How well do first-principles methods describe C4H8N2O4 (Pbca)?

Volume. Calculations give 7.99 Å³/atom with r2SCAN+rVV10. In the lab it is 8.38 Å³/atom (120 K, diffraction).